Computed values

[DFT-HSE06] InF3 (R-3c): theoretical E_gap = 6.11 eV [experimental value: band gap 8.2 eV]
[HSE06@PBE] Ag6GeMoS8 (Pm): theoretical E_gap = 1.47 eV
[PBE0@PBE] Cd6SeSTe4 (P3), -1.2% uniaxial strain along [1-100]: theoretical E_gap = 1.77 eV
[r2SCAN+rVV10] Hf2SnGeO8 (Immm), -1.6% biaxial strain in the (001) plane: theoretical E_gap = 2.96 eV
[PBE0@PBE] WO3 (R-3c): theoretical E_gap = 2.73 eV [experimental value: WO3 (P21/c): band gap 2.76 eV]
[DFT-PBE] Li2IrGa (F-43m): theoretical E_gap = 0.00 eV
[GW (G₀W₀@PBE)] zincblende SiC, +1% biaxial strain in the (001) plane: theoretical E_gap = 2.06 eV [experimental value: unstrained SiC (3C, F-43m): band gap 2.39 eV]
[GFN1-xTB (tight binding)] brookite TiO2: theoretical E_gap = 2.06 eV [experimental value: band gap 3.0 eV (brookite)]
[rSCAN] ZrTiNbN3 (P3m1): theoretical E_gap = 0.00 eV
[DFT-PBE] YAlO3 (R-3c): theoretical E_gap = 5.06 eV
[DFT-HSE06] β-Sn3N4 (P63/m): theoretical E_gap = 1.37 eV [experimental value: Sn3N4 (Fd-3m): band gap 1.6 eV (powder, soft X-ray absorption and emission spectroscopy)]
[DFT-HSE06] PbSbAsO6 (P312), +1.2% biaxial strain in the (0001) plane: theoretical E_gap = 2.95 eV
[HSEsol] V2S3Te (P3m1): theoretical E_gap = 0.00 eV
[DFT-PBEsol] YB3O6 (Ibam), +2.4% biaxial strain in the (100) plane, other dimensions held: theoretical E_gap = 4.83 eV
[DFT-PBE] Pt2SbAs (P-6m2), +1% biaxial strain in the (0001) plane: theoretical E_gap = 0.00 eV
[HSEsol] marcasite-type RuTe2: theoretical E_gap = 1.02 eV [experimental value: RuTe2 (phase not stated): band gap 0.25 eV (thermal gap)]